First-principles data

DFT-r2SCAN gives tetragonal Sr₂LaMg (P4mm) a net spin moment of 0.32 μB per atom.

DFT-r2SCAN predicts that orthorhombic BaSrCu₂O₄ (Amm2) has a net spin moment of 0.00 μB per atom.

DFT-r2SCAN predicts that rhombohedral Cr₃RhS₆ (R3̄) has a net spin moment of 0.30 μB per atom.

r2SCAN+rVV10 gives C14H16MnN2O6 (P21/c) a net spin moment of 0.13 μB per atom.

DFT-r2SCAN gives tetragonal NbNi₉Sb₂ (P4/mmm) a net spin moment of 0.00 μB per atom.

When MnFeCoGa (F-43m) is measured, the saturation moment per atom is 0.8 μB (5 K, SQUID magnetometry). DFT-r2SCAN predicts that quaternary Heusler MnFeCoGa has a net spin moment of 0.00 μB per atom.

r2SCAN+rVV10 gives orthorhombic La₅Sn₂Bi₂ (Cmce) a net spin moment of 0.11 μB per atom.

r2SCAN+U+rVV10 gives monoclinic Zn₂MnI₆ (C2/m) a net spin moment of 0.00 μB per atom.

DFT-r2SCAN gives Co4RhIr3 (C2/m) a net spin moment of 0.00 μB per atom.

r2SCAN+U predicts that orthorhombic YTiF₆ (Immm) has a net spin moment of 0.12 μB per atom.

DFT-r2SCAN predicts that V3Pd2Pt3 (Immm) has a net spin moment of 0.00 μB per atom.

DFT-r2SCAN predicts that tetragonal Ni₁₂Zn₃Al (P4/mmm) has a net spin moment of 0.33 μB per atom.

r2SCAN+U predicts that monoclinic K₂TlPuBr₆ (P2₁/c) has a net spin moment of 0.50 μB per atom.

DFT-r2SCAN gives Ta3Ru4Al (P4/mmm) a net spin moment of 0.00 μB per atom.

DFT-r2SCAN predicts that rhombohedral HfTi₄Se₈ (R3̄m) has a net spin moment of 0.08 μB per atom.

DFT-r2SCAN predicts that tetragonal YMg₅ (P4/mmm) has a net spin moment of 0.00 μB per atom.